Simulation summary

Compound & Space group & Case & Theory & Result & experimental value \\
\hline
theta-Ni$_2$Si & - & - & GGA-PBEsol & formation energy -0.59 eV per atom & Ni2Si (orthorhombic, Pnma): formation enthalpy = -34.1 kcal/mol (298 K) \\
orthorhombic Zr$_2$CN & Pmmn & - & PET-OMat-S (machine-learned potential) & cell volume per atom 12.6 Å3/atom & - \\
trigonal NiFe$_2$Mo$_2$Si$_4$ & P3m1 & - & GGA-PBEsol & crystallographic density D$_x$ 6.444 g/cm3; average nearest-neighbour interatomic distance 2.328 Å; unit-cell parameter a 3.777 Å; lattice constant c 9.899 Å; average distance from the Fe site to its 8 nearest neighbors 2.348 Å & - \\
monoclinic NaHSeO$_4$ & P2$_1$/c & -1.2% uniaxial strain parallel to [001] & r²SCAN & energy difference ΔE with respect to the unstrained lattice 0.327 meV atom⁻¹; uniaxial stress (tension positive) -0.481 GPa & - \\
Rb2MoO4 & C2/m & +3% uniaxial strain along [100] & MACE-MPA-0 (machine-learned potential) & cell volume per atom 22.0 Å3/atom & unstrained Rb2MoO4 (C2/m): volume = 20.24 Å³/atom (diffraction) \\
monoclinic NbTaYLaO$_8$ & P2 & - & HSE06@PBE & calculated band gap 5.49 eV & - \\
rhombohedral La$_2$GeCl$_2$ & R$\bar{3}$m & - & MACE-MPA-0+D3(BJ) (machine-learned potential) & cell volume per atom 29.3 Å3/atom & - \\
trigonal Ga$_5$AlN$_6$ & P31m & - & GGA-PBE & unit-cell parameter a 5.551 Å; lattice constant c 5.215 Å; crystallographic density D$_x$ 5.484 g/cm3; average nearest-neighbour interatomic distance 1.941 Å & - \\